Computed values

DFT (r2SCAN) gives GaZn₂Rh (space group P2₁/m, no. 11) an average DOS within approximately ±0.2 eV of the Fermi level of 0.360 states/eV per atom. rev-vdW-DF2 predicts that Hf2TiSe4Te2 (space group C2/m) has an average DOS within approximately ±0.2 eV of the Fermi level of 0.289 states/eV per atom. SCAN gives CrSrLi₂O₄ (space group I4̄2m, no. 121) an average electron effective mass of 2.05 m₀. SevenNet-0 (machine-learned potential) gives AlPO4 (space group P6422) (+2% biaxial strain in the (0001) plane) a strain energy per atom of 3.885 meV/atom and a half-trace of the in-plane stress tensor (compression negative) of 2.162 GPa. hybrid DFT (HSE06) predicts that Rh₄Sb₄SeS₃ (space group R3, no. 146) (+3% biaxial strain in the (0001) plane) has a calculated smallest direct gap of 1.682 eV, a harmonic mean of the directional hole effective masses of 0.346 m₀, a strain energy per atom of 24.58 meV/atom and a half-trace of the in-plane stress tensor (compression negative) of 6.889 GPa. hybrid DFT (HSE06) gives Al₂Cu₅ZnCa₄ (space group Amm2, no. 38) a calculated electronic band gap of 0.00 eV. DFT (r2SCAN) gives NbTaAs₂ (space group Imm2, no. 44) (-2.4% biaxial strain in the (001) plane) (remark: without LO-TO splitting) an ω_max(Γ) of 279 cm⁻¹. hybrid DFT (HSE06) predicts that Ag2SnSe3 (space group Cmc21) (-4.5% biaxial strain in the (001) plane, other dimensions held) has a calculated electronic band gap of 0.80 eV. In the lab, unstrained Ag2SnSe3 (phase not stated) shows a band gap of 0.81 eV (293 K, photoelectric gap, photoconductivity). DFT (r2SCAN) predicts that VTiB₆ (space group Cm, no. 8) has an average DOS within approximately ±0.2 eV of the Fermi level of 0.214 states/eV per atom. PET-OMAD-S+D3(BJ) (machine-learned potential) gives C₄H₅BrClN₃ (space group P1̄, no. 2) (+3% biaxial strain in the (001) plane) a mean atomic volume of 11.6 Å3/atom. Experimentally, unstrained C4H5BrClN3 (P-1) has a volume of 11.97 Å³/atom (158 K, diffraction). DFT (r2SCAN) predicts that Ba2Ag3Se2P2 (space group I4/mmm) has a mass density of 5.854 g cm⁻³, a ⟨dNN⟩ of 2.768 Å, a unit cell dimension a of 4.677 Å, a unit cell dimension c of 21.22 Å and an average nearest-neighbor distance at the 2-coordinate P site of 2.339 Å. RPA@r²SCAN predicts that Nb2WMo (space group P4/mmm) has a formation energy of -0.07 eV/atom. DFT (LDA) predicts that Na₂BrI (space group R3̄m, no. 166) has a formation energy of -1.67 eV/atom. DFT-PBEsol predicts that Ge₂SnTe₄ (space group C2/m, no. 12) has a mean atomic volume of 29.0 Å3/atom. DFT-PBEsol gives Ti₂ZrHfSi₈ (space group Pm, no. 6) (-0.8% biaxial strain in the (100) plane) an average DOS within approximately ±0.4 eV of the Fermi level of 0.280 states/eV per atom, a strain energy per atom of 1.644 meV/atom and a half-trace of the in-plane stress tensor (compression negative) of -2.118 GPa. MS-B86bl predicts that Ni₂PdPt₂Fe₅ (space group P4/mmm, no. 123) (remark: doubtful: it includes the strain energy of another functional's geometry) has a formation energy of -0.17 eV/atom. hybrid DFT (HSE06) gives Sn₂AgAuPd (space group P3m1, no. 156) a formation energy of -0.19 eV/atom. r²SCAN+rVV10 predicts that Al₂Cu₂PtRu (space group Fmm2, no. 42) has a mean atomic volume of 13.8 Å3/atom. SevenNet-0 (machine-learned potential) predicts that BiInS₂ (space group C2/m, no. 12) has a mean atomic volume of 27.3 Å3/atom. PBEsol0 gives BeCd3S4 (space group I-42m) (+2% uniaxial strain along [110]) a calculated electronic band gap of 3.19 eV. DFT-PBEsol gives Lu3ZnN (space group P4/mmm) an average DOS within approximately ±0.2 eV of the Fermi level of 0.929 states/eV per atom, a GH of 54.07 GPa, a Young's modulus (Voigt–Reuss–Hill average) of 136.1 GPa, a second-order elastic constant C11 of 161.5 GPa, a second-order elastic constant C12 of 62.91 GPa and a second-order elastic constant C13 of 63.13 GPa. r²SCAN+rVV10 gives W₂ReS₂Se₄ (space group P3m1, no. 156) a mean atomic volume of 20.7 Å3/atom. DFT-PBEsol predicts that VFe2C (space group Pna21) (-2.25% uniaxial strain along [100]) has a distance from carbon to the furthest atom in its first coordination sphere of 2.421 Å and a mean ε_trans of 0.824 %. DFT-PBEsol gives gallium(III) chloride (space group P1̄, no. 2) a calculated smallest direct gap of 4.038 eV. DFT (LDA) gives SrB₂PtO₆ (space group R3̄, no. 148) (-3.6% biaxial strain in the (0001) plane) an average electron effective mass of 2.28 m₀. PET-OMAD-S (machine-learned potential) gives ZrIn₃Bi₃Te₈ (space group R3̄m, no. 166) a formation energy of -0.34 eV/atom. TASK gives TaLi₂Na₂O₄ (space group C2/m, no. 12) a calculated electronic band gap of 0.00 eV. DFT-PBEsol predicts that In4Ga2AlAs7 (space group C2) (-1.6% biaxial strain in the (001) plane) has a mean atomic volume of 25.3 Å3/atom. WC gives MgSr₂BaTe₄ (space group P2/m, no. 10) a mean atomic volume of 35.1 Å3/atom. hybrid DFT (HSE06) gives 8H-carborundum (space group P6₃mc, no. 186) (-2.4% biaxial strain in the (11-20) plane) a calculated smallest direct gap of 3.826 eV, a harmonic mean of the directional hole effective masses of 0.552 m₀, a strain energy per atom of 22.16 meV/atom and a half-trace of the in-plane stress tensor (compression negative) of -14.70 GPa. Measurements on unstrained SiC (3C, F-43m) find a smallest direct gap of 6.0 eV (298 K). Measurements on unstrained SiC (4H, P63mc) find a hole mass of 1 m_e (300 K). optB86b-vdW predicts that C₂H₈N₄O₃ (space group P2₁/c, no. 14) (at 2 GPa) (remark: doubtful) has a harmonic mean of the directional hole effective masses of 3.171 m₀. rev-vdW-DF2 predicts that 3R-niobium disulphide (space group R3m, no. 160) (remark: doubtful: the average over energy may be far from the value at the Fermi level itself, and can even change the other way) has an average DOS within approximately ±0.2 eV of the Fermi level of 0.935 states/eV per atom.